vdW-DF-C09 gives ScIn2AlO6 (R3) a θ_D from elastic constants of 531.2 K.
DFT-PBE gives N2OTi2 (No. 36) a θ_D from elastic constants of 428.5 K.
PET-OMAD-S+D3(BJ) (machine-learned potential) gives Al2As6In5N (No. 44) a θ_D from elastic constants of 268.6 K.
In experiments on InP (zincblende, F-43m), the Debye temperature is 321 K (300 K). DFT-PBEsol predicts that InP (R-3m) has a θ_D from elastic constants of 290.4 K.
DFT-PBE gives GeSiC2 (I-42d) a θ_D from elastic constants of 878.9 K.
DFT-PBEsol predicts that ordered Sn0.125Si0.875 (No. 121) has a θ_D from elastic constants of 501.1 K.
PBE+D3 gives ordered In0.5Ga0.25Al0.25Sb (No. 8) (remark: doubtful) a θ_D from elastic constants of 219.4 K.
DFT-PBEsol gives Al2N4ScY (No. 111) a θ_D from elastic constants of 494.1 K.
In the lab, TeZn (F-43m) shows a Debye temperature of 225 K (from low-temperature elastic constants, on a single crystal). Stillinger-Weber (force field) predicts that TeZn (No. 181) (remark: doubtful: it relaxed to a cell whose proportions differ from the given one's by over 8%) has a θ_D from elastic constants of 187.7 K.
DFT-PBEsol gives HfCoSi (F-43m) (on the lattice of VCoSi) a θ_D from elastic constants of 350.7 K.
As measured, NZr (Fm-3m) has a Debye temperature of 515 K (B1, calorimetric, computed per mole of metal atoms only, low-temperature specific heat), a C11 of 471 GPa (295 K, neutron scattering), a C12 of 88 GPa (295 K, neutron scattering) and a C44 of 138 GPa (295 K, neutron scattering). DFT-PBEsol predicts that rock salt NZr has a θ_D from elastic constants of 683.4 K, a C11 of 484.6 GPa, a C12 of 223.1 GPa, a C13 of 104.8 GPa, a C33 of 597.0 GPa and a C44 of 122.7 GPa.
Measurements on Ni (Fm-3m) find a Debye temperature of 450 K (face-centered cubic, calorimetric, low-temperature specific heat). revPBE gives Ni a θ_D from elastic constants of 473.1 K.
DFT-PBEsol gives delta-NW (No. 187) a θ_D from elastic constants of 515.5 K.
LDA+SOC predicts that ThAl2 (P6/mmm) has a θ_D from elastic constants of 351.6 K.
DFT-PBEsol predicts that In2GaAlS6 (P-6m2) has a θ_D from elastic constants of 327.1 K.
PET-OMat-S+D3(BJ) (machine-learned potential) gives ordered In0.5Ga0.375Al0.125N (No. 6) a θ_D from elastic constants of 481.4 K.
WC predicts that PtCuSn2 (P-3m1) has a θ_D from elastic constants of 227.0 K.
MACE-MPA-0 (machine-learned potential) gives Li2S4SnZn (No. 31) a θ_D from elastic constants of 296.0 K.
GFN1-xTB (tight binding) predicts that ordered Sn0.5Si1.5GeC (No. 25) has a θ_D from elastic constants of 405.5 K.
DFT (r2SCAN) gives O3SnZn (No. 155) a θ_D from elastic constants of 446.7 K.
Experiment gives BP (F-43m) a Debye temperature of 982 K. DFT-PBEsol gives BP (No. 166) a θ_D from elastic constants of 1040 K.
PET-OMAD-S+D3(BJ) (machine-learned potential) gives Al3AsPSb (No. 44) a θ_D from elastic constants of 348.3 K.
Experimentally, AlAs (sphalerite, F-43m) has a Debye temperature of 417 K. GFN1-xTB (tight binding) gives NiAs-type AlAs (remark: doubtful: it relaxed to a cell whose proportions differ from the given one's by over 8%) a θ_D from elastic constants of 297.7 K.
DFT-PBEsol predicts that Au3CsS2 (No. 164) has a θ_D from elastic constants of 92.81 K.
DFT-PBEsol predicts that InAl2P3 (P3m1) has a θ_D from elastic constants of 414.6 K.
MACE-MPA-0 (machine-learned potential) predicts that GeTiZr (No. 63) has a θ_D from elastic constants of 398.9 K.
In experiments on unstrained O3W (phase not stated), the Debye temperature is 380 K (1 to 55 K, calorimetric, heat capacity). DFT-PBE gives ReO3-type O3W (fixed ReO3 cell) a θ_D from elastic constants of 604.3 K.
DFT-PBE gives ordered In0.5Ga0.5N (No. 156) a θ_D from elastic constants of 456.5 K.
vdW-DF2 gives Ti2GeO6 (C2) a θ_D from elastic constants of 274.9 K.
PBE+D3(BJ) gives InSn (No. 194) a θ_D from elastic constants of 120.1 K.
As measured, H2Lu (Fm-3m) has a Debye temperature of 361 K. DFT-PBEsol predicts that fluorite-type H2Lu (No. 225) has a θ_D from elastic constants of 395.2 K.
DFT-PBE gives ScInYN3 (P-3m1) a θ_D from elastic constants of 584.7 K.